First-principles data

[DFT-r2SCAN] Lu2RuCF2 (Immm): magnetization M = 0.00 Bohr magnetons per atom
[DFT-r2SCAN] Ca2LuSbO6 (P21/c): density ρ = 6.14 g cm⁻³, formation energy ΔEcp relative to the most competing phases = -46 meV atom⁻¹, atomization energy per atom = 5.76 eV atom⁻¹
[DFT-HSE06] Na2LiAgTe2 (Pmc21): theoretical band-gap energy = 1.98 eV
[DFT-r2SCAN] Ca3NiPd (C2/m): photon-energy span of the hyperbolic band = 0.00 eV, C* = 5, perceptual lightness L* = 78, a* = 1, b* = 5, smallest eigenvalue of the plasma frequency tensor = 2.49 eV
[r2SCAN+rVV10] AuLi3S2 (Ibam): total (electronic + ionic) dielectric constant = 9.0
[r2SCAN+rVV10, averaged at 300 K] SiS2 (silicon(IV) sulfide) (P42/nmc): ⟨mh*⟩ = 0.97 m₀
[vdW-DF3-opt2] Al2C2Th (P63/mmc): theoretical band-gap energy = 0.00 eV
[r2SCAN, of the electrons alone, at long wavelengths] wurtzite lithium fluoride (P63mc): index of refraction = 1.354, Δn = 0.004; vs lab value: LiF (Fm-3m): refractive index 1.3915 (at 589 nm)
[DFT-PBEsol] Ti2TlC (P63/mmc): phonon-limited resistivity along the most conductive direction at 300 K = 8.35 micro-ohm cm, ρ_max/ρ_min over crystal directions = 4.73, phonon contribution to the electrical resistivity at 77 K (Ziman formula) = 1.15 micro-ohm cm, relative temperature coefficient of the electron-phonon resistivity, d(ln ρ)/dT, at 300 K = 0.42 % per K, τ_Drude(300 K) = 34.3 fs, plasma frequency (PBEsol) = 3.55 eV
[DFT-r2SCAN] Al4CoLiNi (P4/mmm): maximum on-site magnetic moment = 0.74 Bohr magnetons, spontaneous magnetization = 0.00 T, absolute spin polarisation at the Fermi level = 0.0 %, min(E_non-FM) − EFM = -24 meV per magnetic atom
[DFT-r2SCAN] KMnSb (P4/nmm) (remark: or more): highest hole effective mass in any crystal direction = 50 m₀
[DFT-r2SCAN] AgMgPd2 (P4/mmm): density ρ = 9.07 g cm⁻³, atomization energy per atom = 3.63 eV atom⁻¹, density of states at the Fermi energy = 0.202 per eV per atom